BEEF-vdW run on Y2Mn2Ga2C (space group C2/m) (remark: doubtful: the result may owe much to the strain of another method's geometry) finished: magnetic moment = 0.55 Bohr magnetons per atom
r2SCAN run on CoPt3Ni4 (space group Imm2), (100) biaxial strain, ε = +2% finished: magnetic moment = 0.81 Bohr magnetons per atom
SCAN run on ordered HfIrCoIn0.5Al0.5 (space group P-4m2) finished: magnetic moment = 0.25 Bohr magnetons per atom
rev-vdW-DF2 run on V2Pt3S4Se6 (space group P3m1), +1.5% biaxial strain in the (0001) plane, other dimensions held finished: magnetic moment = 0.16 Bohr magnetons per atom
r2SCAN+rVV10 run on Ba2CuSi2O7 (space group P-421m), at a pressure of 2 GPa finished: magnetic moment = 0.08 Bohr magnetons per atom
PBEsol run on Li2MnZrSe4 (space group P2/m), spins alternating (001) planes finished: magnetic moment = 0.00 Bohr magnetons per atom
TM run on LaFe4Al8 (space group I4/mmm) finished: magnetic moment = 0.46 Bohr magnetons per atom
PBEsol run on Fe5PtCoNi3 (space group P4mm), +0.8% biaxial strain in the (001) plane finished: magnetic moment = 1.70 Bohr magnetons per atom
PBEsol run on RhCo3C (space group Pm-3m) finished: magnetic moment = 0.89 Bohr magnetons per atom
PBEsol run on NbWCo8 (space group P4/m) finished: magnetic moment = 0.72 Bohr magnetons per atom
BEEF-vdW run on MgHf2Ni9 (space group P4/mmm) finished: magnetic moment = 0.07 Bohr magnetons per atom
TM run on MnFe8Pt3Pd4 (space group P4mm) finished: magnetic moment = 1.79 Bohr magnetons per atom
PBEsol run on SrPdFeAs2 (space group F222), +2.4% [001] uniaxial strain finished: magnetic moment = 0.00 Bohr magnetons per atom
HSE06 run on Mn2CoAl (space group F-43m), (110) biaxial strain, ε = -1.5% finished: magnetic moment = 2.01 Bohr magnetons per atom; vs experimental value: unstrained Mn2CoAl (inverse Heusler, F-43m): saturation moment per atom 0.5 μB
PBEsol run on Lu5FeAg4 (space group P4/mmm) finished: magnetic moment = 0.10 Bohr magnetons per atom
PBEsol run on Mn3Ir4Ga (space group Pmmm), -2.4% biaxial strain in the (001) plane (remark: doubtful) finished: magnetic moment = 0.42 Bohr magnetons per atom
LDA run on TaFe7 (space group Fm-3m), in the TaPd7 lattice finished: magnetic moment = 2.04 Bohr magnetons per atom
HSEsol run on La4Ni3PtO10 (space group P-1), -3% equibiaxial strain in (001), other strain components zero finished: magnetic moment = 0.22 Bohr magnetons per atom
PBEsol run on MnPd2Li (space group Fm-3m) finished: magnetic moment = 1.11 Bohr magnetons per atom
PBEsol run on TiFePb (space group Cmcm) finished: magnetic moment = 0.00 Bohr magnetons per atom
LDA run on WMn2Al (space group P4/mmm) (remark: doubtful) finished: magnetic moment = 0.00 Bohr magnetons per atom
LDA+U+SOC run on PuBr3 (plutonium tribromide), two-dimensional (2D) nanosheet finished: magnetic moment = 1.16 Bohr magnetons per atom
PBEsol run on Mn3Sn (space group Fm-3m) (remark: not the ground state) finished: magnetic moment = 1.72 Bohr magnetons per atom
r2SCAN run on Co2NiGa (space group P4/mmm), +−+− spin arrangement finished: magnetic moment = 0.00 Bohr magnetons per atom
LDA run on Fe2AsI (space group R3m), at a pressure of 4.5 GPa finished: magnetic moment = 0.46 Bohr magnetons per atom
LDA run on PtV2SnS8 (space group P2/m) finished: magnetic moment = 0.15 Bohr magnetons per atom
PBEsol+SOC run on CoNi (space group R-3m) finished: magnetic moment = 1.12 Bohr magnetons per atom; vs experimental value: Co0.5Ni0.5 (alloy, Fm-3m): saturation moment per atom 1.14 μB
HSE06 run on Fe2Mg2OTe3 (space group P-4m2), collinear uudd ordering finished: magnetic moment = 0.00 Bohr magnetons per atom
r2SCAN run on Fe3Ni7 (space group C2/m), (001) biaxial strain, ε = +4.5% finished: magnetic moment = 1.45 Bohr magnetons per atom; vs experimental value: unstrained Fe0.3Ni0.7 (alloy, Fm-3m): saturation moment per atom 1.26 μB (magnetisation)
optB88-vdW+SOC run on β-cobalt, parallel spins finished: magnetic moment = 1.59 Bohr magnetons per atom; vs experimental value: Co (fcc, Fm-3m): saturation moment per atom 1.7 μB (approximate value)
PBEsol run on Ag2CoSnS4 (space group I-4), +1% equibiaxial strain in (001), other strain components zero finished: magnetic moment = 0.00 Bohr magnetons per atom
r2SCAN run on MgMn2SiO6 (space group R3) (remark: not the ground state) finished: magnetic moment = 0.80 Bohr magnetons per atom